Calculated properties

MoWTaN₃ (R3), +1.5% biaxial strain parallel to (0001), zero out-of-plane strain
functional: r2SCAN
remark: without LO-TO splitting
top zone-centre optical mode: 529 1/cm

α-germanium(II) telluride
functional: LDA
atomic volume: 25 Å³/atom
expt.: GeTe (Fm-3m): volume 27.16 Å³/atom (diffraction)

WZrGe₂Si₂ (C2)
functional: RPBE
density of electronic states g(E) within roughly 0.2 eV on either side of the Fermi level: 0.236 states/eV per atom

FeSbS₄ (Cmmm)
functional: PBEsol
total magnetic moment per atom: 0.0 μB per atom

WZ gallium monoarsenide
functional: PBE+D3(BJ)
remark: without LO-TO splitting
top zone-centre optical mode: 269 1/cm
expt.: GaAs (P63mc): highest zone-centre phonon 267 cm⁻¹ (nanostructure, Raman scattering at room temperature)

ZnCd₂MgTe₄ (Cm), uniaxially strained by -0.5% along [001]
functional: MACE-MPA-0+D3(BJ) (machine-learned potential)
atomic volume: 33 Å³/atom

Hf₂BiKO₆ (Fm-3m)
functional: PBEsol
heat of formation: -2.6 eV per atom

cubic strontium titanium oxide (Pm-3m), biaxial ε∥ = -2%, (111) plane
functional: rigid-ion Morse (force field)
E_strain: 12.02 meV per atom
⟨σ∥⟩ (tension positive): -8.263 GPa

W₄Ti (Fmmm), biaxial ε∥ = -1.6%, (001) plane
functional: PBEsol
atomic volume: 15 Å³/atom

SnMg₂S₃ (P-3m1)
functional: PBEsol
heat of formation: -1.1 eV per atom

ZrSr₂CN₄ (C2/m)
functional: PET-MAD-S 1.6 (machine-learned potential)
remark: without LO-TO splitting
top zone-centre optical mode: 695 1/cm

CaCuF4 (I4/mcm)
functional: PBEsol
remark: doubtful
reciprocal of the direction-averaged inverse hole effective mass: 2.504 m_e